First-principles data

With PBE+D3, we obtain for Bi3SbSeTe5 (Cm) (+1% biaxial strain in the (100) plane) a volume per atom of 33.8 A^3/atom.
With rSCAN, we obtain for WTiN (Cm) a mean density of states in a window of roughly ±0.2 eV centred on E_F of 0.344 states/eV per atom.
Calculations on delta′-niobium nitride with PBEsol yield a mean density of states in a window of roughly ±0.2 eV centred on E_F of 0.202 states/eV per atom.
With CHGNet 0.3.0 (machine-learned potential), we obtain for Th2SbN2 (I4/mmm) (under biaxial strain of -2% in the (001) plane) (remark: without LO-TO splitting) a highest Γ-point phonon frequency of 442 1/cm.
Calculations on C54 TiSi2 (Fddd) (+2% biaxial strain in the (001) plane) with BLYP yield a mean density of states in a window of roughly ±0.2 eV centred on E_F of 0.355 states/eV per atom.
With GW (G0W0 from PBE), we obtain for 3C-silicon carbide a calculated band gap of 2.14 eV. Experimentally, it has a band gap of 2.4 eV (3C, indirect, low temperature).
With PET-MAD-S 1.6+D3(BJ) (machine-learned potential), we obtain for a nanosheet of Sn2SO (ε_biax = +1% in plane) a strain energy of 0.987 meV per atom and a mean in-plane stress (σ_xx + σ_yy)/2 (negative in compression) of 0.372 N/m.
With r²SCAN, we obtain for ordered Si1.5Ge0.5C (P3m1) a volume per atom of 13.1 A^3/atom.
Calculations on MoPt2 (Immm) (+4.5% shear strain between [001] and [010]) with PBEsol yield a mean density of states in a window of roughly ±0.2 eV centred on E_F of 0.601 states/eV per atom, a ⟨v_F⟩ of 5.385 10⁵ m/s, a strain energy of 19.32 meV per atom and a stress in shear of 9.165 GPa.
Calculations on ordered BaZr0.5Ti0.5O3 (Fm-3m) with r²SCAN yield a crystallographic density D_x of 6.150 g/cm³, a mean nearest-neighbour (NN) spacing of 2.183 Å, a lattice parameter a of 8.196 Å and a minimum nearest-neighbour distance for Ti of 1.990 Å.
Calculations on BiPd (Fm-3m) with PBEsol yield a mean density of states in a window of roughly ±0.2 eV centred on E_F of 0.506 states/eV per atom and a ⟨v_F⟩ of 10.67 10⁵ m/s.
Calculations on YIn4N5 (I4/mmm) with PBEsol yield a mean density of states in a window of roughly ±0.2 eV centred on E_F of 0.119 states/eV per atom, a VRH shear modulus G of 104.2 GPa, a Young's modulus (Voigt–Reuss–Hill average) of 260.1 GPa, a C11 of 310.0 GPa, a C12 of 76.05 GPa and a C13 of 121.2 GPa.
With rev-vdW-DF2, we obtain for Sn2NF (Pmn21) a lattice parameter a of 3.479 Å, a b lattice parameter of 9.280 Å, a unit-cell parameter c of 4.674 Å, a crystallographic density D_x of 5.951 g/cm³, a mean nearest-neighbour (NN) spacing of 2.250 Å and a distance from fluorine to the closest atom in its first coordination shell of 2.309 Å.
Calculations on AlIn2As3 (I-4m2) with PET-MAD-S 1.6 (machine-learned potential) yield a volume per atom of 26.4 A^3/atom.
With PET-MAD-S 1.6+D3(BJ) (machine-learned potential), we obtain for aluminum chloride (AlCl3) (C2/m) (under biaxial strain of -1.2% in the (001) plane) a volume per atom of 21.6 A^3/atom. When unstrained AlCl3 (C2/m) is measured, the volume is 22.09 Å³/atom (diffraction).
With PBE, we obtain for HgMgSe2 (P3m1) a lowest ω_opt(Γ) (< 0 if imaginary) of 34.55 1/cm.
Calculations on Hf3VO8 (Amm2) with PET-OMat-S (machine-learned potential) (remark: without LO-TO splitting) yield a highest Γ-point phonon frequency of 708 1/cm.
Calculations on Ti4N4SO (Cm) with PBEsol yield a lattice parameter a of 5.882 Å, a b lattice parameter of 10.57 Å, a unit-cell parameter c of 5.341 Å, a crystallographic density D_x of 2.955 g/cm³, a mean nearest-neighbour (NN) spacing of 1.907 Å and a conventional-cell β of 91.21 °.
With r²SCAN, we obtain for SnGeSi (P3m1) (+2.4% uniaxial strain along [0001]) a mean density of states in a window of roughly ±0.2 eV centred on E_F of 0.022 states/eV per atom, a strain energy of 5.800 meV per atom and an axial stress under uniaxial loading (tensile positive) of 3.058 GPa.
Calculations on InTe (Fm-3m) (-3% uniaxial strain along [001]) with PW91 yield a mean density of states in a window of roughly ±0.2 eV centred on E_F of 0.500 states/eV per atom and a ⟨v_F⟩ of 8.895 10⁵ m/s.
Calculations on ordered SrZr0.25Ti0.75O3 (Pmmm) (under biaxial strain of +1% in the (010) plane) with rigid-ion Morse (force field) yield a volume per atom of 12.8 A^3/atom.
Calculations on NiCoHfSi2 (I-4m2) (under biaxial strain of -0.8% in the (001) plane) with PET-MAD-S 1.6 (machine-learned potential) yield a volume per atom of 13.0 A^3/atom.
With r²SCAN, we obtain for Si4CSn3 (Pm) a volume per atom of 22.0 A^3/atom.
With PBE+D3(BJ), we obtain for CuPt-ordered InP0.5As0.5 (uniaxial [0001] strain of +1%) a lowest ω_opt(Γ) (< 0 if imaginary) of 43.87 1/cm.
With r2SCAN+rVV10, we obtain for NbHfGe4 (F222) a mean density of states in a window of roughly ±0.2 eV centred on E_F of 0.299 states/eV per atom.
With PBEsol, we obtain for a nanosheet of SnVSe4 a lattice parameter a of 3.457 Å, a b lattice parameter of 6.584 Å, a mean nearest-neighbour (NN) spacing of 2.517 Å and a thickness d from the bottommost to the topmost atom of 3.127 Å.
With PET-OMAD-S (machine-learned potential), we obtain for GeSi11 (C2) (shear strain of +2.25% between the [100] and [010] directions) a strain energy of 2.034 meV per atom and a stress in shear of 1.404 GPa.
Calculations on a nanosheet of WAsBr (ε_biax = -0.5% in plane) with PBEsol yield a strain energy of 0.631 meV per atom and a mean in-plane stress (σ_xx + σ_yy)/2 (negative in compression) of -0.581 N/m.
Calculations on ordered K0.5Na0.5LiSe (P4mm) (biaxially strained by +2% in the (001) plane, cell otherwise fixed) with PBE yield a calculated band gap of 2.05 eV.
With PET-OMat-S (machine-learned potential), we obtain for SrAuAs (P63/mmc) (-1.5% biaxial strain in the (10-10) plane) a strain energy of 3.481 meV per atom and a mean in-plane stress σ_∥ (positive = tensile) of -1.504 GPa.
Calculations on Mo2WTa2 (I4mm) with PBE yield a volume per atom of 16.6 A^3/atom.
Calculations on NiCoSi4 (R-3m) (under biaxial strain of +1% in the (0001) plane) with PBEsol yield a lattice parameter a of 3.807 Å, a unit-cell parameter c of 18.37 Å, a crystallographic density D_x of 4.968 g/cm³, a mean nearest-neighbour (NN) spacing of 2.296 Å, a distance from silicon to the closest atom in its first coordination shell of 2.272 Å and a longest Si bond length in the first coordination shell of 2.692 Å.